Computed values

C49 HfSi2 (space group Cmcm), (110) slab, 14.3 Å thick / r2SCAN (remark: doubtful: it includes the strain energy of another functional's geometry) / γ_surf 1.92 J m⁻²
α-GeSe (space group Pnma), sheet, 5 layers / HSE06 / calculated electronic band gap 1.26 eV; vs experiment: GeSe (Pnma): band gap = 1.26 eV (nanostructure, 4 layers, diffuse reflectance)
CoPdGeSi (space group P4mm), (110) slab, 7.0 Å thick / PBE / γ_surf 0.83 J m⁻²
1T-TaSe2 (space group P-3m1), phosphorus incorporated on the selenium sublattice (P_{Se}), 12.5% P-doped, under -3% (0001) epitaxial strain / rev-vdW-DF2 / average DOS within approximately ±0.4 eV of the Fermi level 0.441 states/eV per atom
MgSnSTe (space group R3m), (11-20) surface, 6.1 Å film / PBE / electron affinity χ 3.37 eV
In2Ga3P5 (space group R3m) / PBE0+D4 / calculated widest gap in the density of states around EF 2.369 eV / calculated E_LUMO − E_HOMO 2.369 eV; vs experiment: Ga0.6In0.4P (alloy, F-43m): optical gap = 1.85 eV (continuous film 3-3.5 nm thick on GaP(111), ion-implanted and annealed, light absorption edge extrapolation)
RuNi2AgAl4 (space group R-3m), neutral Ru-on-Ni antisite, 32-atom cell, from the pure elements / rSCAN (remark: doubtful: it includes the strain energy of another functional's geometry) / formation energy E_f -0.43 eV
diamond cubic Si (space group Fd-3m), (001) surface, 9.5 Å film, hydrogen-capped / PBEsol / film thickness t between the outermost non-hydrogen atom centers 8.090 Å / d_min (non-H atoms only) 2.339 Å
tetragonal YBa2Cu3O6 (space group P4/mmm) / PBEsol / average DOS within approximately ±0.4 eV of the Fermi level 0.240 states/eV per atom
scheelite-type PbWO4 / HSE06@PBE / calculated direct gap Eg,dir 4.310 eV; vs experiment: band gap = 4.7 eV (thermoluminescence and photocurrent)
cubic SnTe, (001) slab, 9.4 Å thick / HSE06 / calculated direct gap Eg,dir 0.583 eV; vs experiment: bulk SnTe (Fm-3m): band gap = 0.18 eV
cubic BaCl2 / PBE / cell parameter a 7.390 Å / ρ_calc 3.426 g cm⁻³ / mean NN distance 3.200 Å / minimum interatomic distance 3.200 Å; vs experiment: a = 7.34 Å (fluorite); BaCl2 (Pnma): density = 3.9 g/cm³ (298 K)
ZrTiO4 (space group Pmn21), (100) surface, 3.9 Å film / PBE / γ_surf 0.37 J m⁻²
SnPb4S3Te2 (space group Cm), neutral lead vacancy (V_{Pb}) (site 1 of 4), cell size N_atoms = 30 / rev-vdW-DF2 / mean radial displacement of the defect's first coordination shell (positive outward) 0.029 Å / largest displacement magnitude among host-lattice atoms 0.463 Å
HfSnMoS6, two-dimensional crystal / PET-OMAD-S (machine-learned potential) (remark: doubtful: the cell and its end members may not have kept one structure) / mixing energy relative to isostructural HfSn2S6 and HfMo2S6 sheets 61.99 meV atom⁻¹
Ti3VAl2C2 (space group P3m1), nitrogen incorporated on the carbon sublattice (N_{C}) (next to 3 Ti and 3 V), 12.5% N doping / r2SCAN / average DOS within approximately ±0.4 eV of the Fermi level 0.432 states/eV per atom
W3MoSe5Te3 (space group P3m1), neutral tellurium vacancy (V_{Te}) (site 1 of 3), relative to the pure elements, supercell of 36 atoms / LDA (remark: doubtful: it includes the strain energy of another functional's geometry) / formation energy E_f 2.43 eV
Ge2Y2Te5 (space group P-3m1), neutral Y interstitial, 36-atom cell / LDA (remark: doubtful) / calculated widest gap in the density of states around EF 0.731 eV
tetragonal HfH2 / optB86b-vdW / average DOS within approximately ±0.4 eV of the Fermi level 0.203 states/eV per atom
Mg4SiGe (space group R-3m), (11-20) surface, 4.5 Å film / PBE / electron affinity χ 3.35 eV
K2TaNbO6 (space group Fm-3m), sodium incorporated on the potassium sublattice (Na_{K}), 1 in every 8 substituted / HSE06@PBE / calculated widest gap in the density of states around EF 3.800 eV / calculated E_LUMO − E_HOMO 3.800 eV; vs experiment: undoped KTa0.5Nb0.5O3 (alloy): band gap = 3.6 eV
TiMoN2 (space group P-6) / PBE / cell parameter a 5.088 Å / unit-cell edge length c 5.668 Å
ZrTiSi4 (space group Amm2), (010) slab, 7.2 Å thick / PBEsol / mean NN distance 2.492 Å / z_max − z_min of the slab's atomic positions 5.939 Å / minimum interatomic distance 2.379 Å
3R-MoSe2 (space group R3m), arsenic incorporated on the selenium sublattice (As_{Se}) (site 2 of 2), 1 in every 24 substituted / PET-MAD-S 1.6+D3(BJ) (machine-learned potential) / substitution energy 0.98 eV